Calculated properties

vdW-DF-cx predicts that NaLi3H8N4 (I-4) has a computed largest spacing between adjacent energy levels near the Fermi level of 2.731 eV and a computed energy gap between occupied and unoccupied states of 2.731 eV.
RPBE predicts that a neutral vacancy on the gallium sublattice (site 4 of 4) in AsGa$_2$P (P2, #3) (calculated in a cell of 32 atoms) has a computed largest spacing between adjacent energy levels near the Fermi level of 1.170 eV and a computed energy gap between occupied and unoccupied states of 0.000 eV. Experiment gives undoped AsGa2P (alloy, F-43m) a band gap of 2.0 eV (300 K).
HSEsol predicts that a neutral vacancy on the gallium sublattice in Al$_3$GaN$_4$ (Pm$\bar{3}$m, #221) (calculated in a cell of 32 atoms) has a computed largest spacing between adjacent energy levels near the Fermi level of 4.380 eV and a computed energy gap between occupied and unoccupied states of 0.000 eV. Measurements on Al0.75Ga0.25N (alloy, wurtzite, P63mc) find a band gap of 5.25 eV (film, 300 K, deep-UV photoluminescence).
PBEsol gives a neutral vacancy on the oxygen sublattice (site 6 of 8) in Hf$_2$O$_8$TiV (Pm, #6) (calculated in a cell of 24 atoms) a computed largest spacing between adjacent energy levels near the Fermi level of 2.616 eV and a computed energy gap between occupied and unoccupied states of 0.203 eV.
vdW-DF gives bromine on a lattice site in Se (P3$_1$21, #152) (3.7% Br doping) (remark: doubtful: it relaxed to a cell whose proportions differ from the given one's by over 8%) a computed largest spacing between adjacent energy levels near the Fermi level of 0.486 eV and a computed energy gap between occupied and unoccupied states of 0.000 eV. In experiments on undoped Se (hexagonal, P3121), the band gap is 1.74 eV (300 K).
HSE06@PBE predicts that a neutral silicon-on-carbon antisite defect (site 1 of 2) in C$_5$GeSi$_6$ (P31m, #157) (calculated in a cell of 36 atoms) has a computed largest spacing between adjacent energy levels near the Fermi level of 1.550 eV and a computed energy gap between occupied and unoccupied states of 1.550 eV.
HSEsol predicts that K3TaNb2O9 (Cm) has a computed largest spacing between adjacent energy levels near the Fermi level of 3.359 eV and a computed energy gap between occupied and unoccupied states of 3.359 eV.
AM05 gives a neutral gallium-on-aluminum antisite defect in CuAu-ordered AlGaN$_2$ (calculated in a cell of 32 atoms) a computed largest spacing between adjacent energy levels near the Fermi level of 2.830 eV and a computed energy gap between occupied and unoccupied states of 2.830 eV.